Calculated properties

## tetragonal WPt6Au (P4/mmm)
r²SCAN results
volume: 15.5 Å³ per atom

## monoclinic Ag3Zn7 (C2/m)
r²SCAN results
volume: 14.9 Å³ per atom

## trigonal LaFeIrO6 (P312)
r2SCAN+U results
volume: 13.4 Å³ per atom

## Y3HfRh4 (P4/mmm)
r²SCAN results
volume: 19.3 Å³ per atom

## orthorhombic LaBe3P3 (Pnma)
r²SCAN results
volume: 16.4 Å³ per atom

## C4H6Cl4Cu4N4 (P21/c)
r2SCAN+rVV10 results
volume: 12.6 Å³ per atom
measured: volume = 13.04 Å³/atom (296 K, diffraction)

## TiIrSn (F-43m)
r²SCAN results
volume: 19.6 Å³ per atom

## trigonal ZnGeSe2 (P3m1)
r2SCAN+rVV10 results
volume: 23.1 Å³ per atom

## orthorhombic ZrIrGa (Pnma)
r²SCAN results
volume: 17.2 Å³ per atom

## tetragonal Na4HgTl3 (P-4m2)
r²SCAN results
volume: 25.5 Å³ per atom

## hexagonal palladium monogermanide (PdGe) (P63/mmc)
r²SCAN results
volume: 16.8 Å³ per atom
measured: PdGe (Pnma): volume = 15.75 Å³/atom (diffraction)

## La4RuAg2 (C2/m)
r²SCAN results
volume: 29.9 Å³ per atom

## orthorhombic InOAt (Pmmn)
r2SCAN+rVV10 results
volume: 25.2 Å³ per atom

## monoclinic Cs2SrPaSe4 (P2/m)
r2SCAN+rVV10 results
volume: 35.0 Å³ per atom

## rhombohedral Ba4Zn2Ga (R-3m)
r²SCAN results
volume: 39.1 Å³ per atom

## orthorhombic V6ZnAl5 (Immm)
r²SCAN results
volume: 14.6 Å³ per atom

## tetragonal Ta2FePtSn2 (I-42d)
r²SCAN results
volume: 18.8 Å³ per atom

## hexagonal Ta2VMn3 (P63/mmc)
r²SCAN results
volume: 14.2 Å³ per atom

## Fe2Zn3 (I4/mmm)
r²SCAN results
volume: 12.8 Å³ per atom

## orthorhombic La3YAl2 (Pmc21)
r²SCAN results
volume: 29.9 Å³ per atom

## orthorhombic SrRhIn2Al2 (Pmma)
r²SCAN results
volume: 21.6 Å³ per atom

## hexagonal Ni2Pd6Ag (P-6m2)
r²SCAN results
volume: 14.6 Å³ per atom

## orthorhombic Mg2Al (Cmcm)
r²SCAN results
volume: 20.1 Å³ per atom

## rhombohedral Ra2NiTe3O12 (R-3m)
r2SCAN+U results
volume: 14.5 Å³ per atom